When CdIn2SiN4 [I-42m, no. 121] (start: r²SCAN) is calculated with G₀W₀@r2SCAN, the minimum direct gap from r²SCAN-based G₀W₀ is 2.03 eV and the offset of the smallest direct gap above the band gap in G0W0 starting from r2SCAN is 0.46 eV.
We ran G₀W₀@r2SCAN on cubic barium zirconium oxide (start: r²SCAN) and found that its minimum direct gap from r²SCAN-based G₀W₀ is 5.49 eV and its offset of the smallest direct gap above the band gap in G0W0 starting from r2SCAN is 0.31 eV. In the lab, BaZrO3 (Pm-3m) shows a smallest direct gap of 4.89 eV (cubic perovskite, UV-visible transmittance).
When Mg2InPN4 [Pc, no. 7] (start: r²SCAN) is calculated with G₀W₀@r2SCAN, the minimum direct gap from r²SCAN-based G₀W₀ is 4.20 eV and the offset of the smallest direct gap above the band gap in G0W0 starting from r2SCAN is 0.21 eV.
We ran G₀W₀@r2SCAN on Ba3Sn2 [P4_32_12, no. 96] (start: r²SCAN) and found that its minimum direct gap from r²SCAN-based G₀W₀ is 0.91 eV and its offset of the smallest direct gap above the band gap in G0W0 starting from r2SCAN is 0.13 eV.